Calculated properties

Crystal & Symmetry & Case & Theory & Calculated direct gap Eg,dir [eV] & experimental value \\
\hline
AlB₂N₂P & P3m1, no. 156 & - & r2SCAN0 & 3.302 & - \\
IPSr₂ & R-3m, no. 166 & - & DFT (PBEsol) & 1.532 & - \\
ScAgO2 & P63/mmc & - & HSE06 hybrid DFT & 4.191 & - \\
fluorite-type strontium chloride & Fm-3m, no. 225 & pressurized to 0.5 GPa & GW (G₀W₀@LDA) & 8.133 & SrCl2 (Fm-3m) at ambient pressure: band gap = 7.5 eV \\
half-Heusler GeHfPt & - & uniaxially strained by +1.6% along [001] & DFT (PBE) & 1.246 & - \\
antifluorite lithium oxide & - & - & DFT (PBE) & 5.205 & - \\
InAlP2 & P3m1 & -0.8% biaxial strain in the (0001) plane & GW (G₀W₀@PBE) & 2.360 & Al0.5In0.5P (alloy, F-43m): smallest direct gap = 2.61 eV (film, 6e+17 carriers per cm³, p-type cladding layer in laser structure, photoreflectance) \\
BeS₂Zn & P3m1, no. 156 & uniaxially strained by +2% along [0001] & DFT (PBEsol) & 2.931 & - \\
KTaO3 & Pm-3m & +1.5% biaxial strain in the (001) plane, other dimensions held & rev-vdW-DF2 & 2.794 & unstrained KTaO3 (Pm-3m): smallest direct gap = 4.35 eV (single crystal, spectroscopic ellipsometry) \\
AlAs₃Ga₂ & I-4m2, no. 119 & uniaxially strained by +1.5% along [100] & PBE0 & 2.146 & - \\
cesium auride (CsAu) & Pm-3m, no. 221 & ε_biax = +2.4% in the (110) plane, all other strains zero & HSE06@PBE & 1.610 & - \\
AlN₃ScY & P3m1, no. 156 & (0001)-plane biaxial strain: -2% & RPBE & 1.446 & - \\
MgCdS2 & P-4m2 & +1% biaxial strain in the (001) plane & HSE06@PBE & 3.111 & - \\
AlCaHSi & P3m1, no. 156 & (0001)-plane biaxial strain: -1% & GW (G₀W₀@PBE) & 1.719 & - \\
altaite (lead telluride) & - & (001)-plane biaxial strain: +2.25% & PBE0 & 1.675 & unstrained PbTe (rocksalt, Fm-3m): smallest direct gap = 0.32 eV (300 K) \\
AlB₂N₃ & I-4m2, no. 119 & (001)-plane biaxial strain: +0.8% & revPBE & 3.542 & - \\
ordered Mg₀.₅Zn₀.₅O & P3m1, no. 156 & uniaxially strained by +1.5% along [0001] & HSE06@PBE & 3.545 & Mg0.5Zn0.5O (alloy, P63mc): band gap = 4.5 eV (film) \\
GaB2N2P & P3m1 & - & DFT (PBE) & 1.146 & - \\
antifluorite rubidium telluride & - & uniaxially strained by -1% along [001] & DFT (PBEsol) & 2.144 & - \\
indium phosphide (InP) & - & uniaxially strained by +1.5% along [001] & SCAN & 0.925 & unstrained InP (sphalerite, F-43m): band gap = 1.35 eV (at Γ) \\
lithium borocarbide (LiBC) & P6₃/mmc, no. 194 & +1% strain along [1-100], no Poisson relaxation & GLLB-SC & 2.417 & - \\
rocksalt magnesium sulfide & - & under +4.5% shear between [110] and [001] & GW (G₀W₀@PBE) & 4.976 & - \\
zincblende zinc sulfide & - & ε_biax = +2% in the (001) plane, all other strains zero & AM05 & 1.991 & unstrained ZnS (cubic, F-43m): band gap = 3.8 eV (single crystal) \\
cubic boron arsenide & F-43m, no. 216 & - & GW (G₀W₀@PBEsol) & 4.106 & smallest direct gap = 4.12 eV (298 K, ellipsometry) \\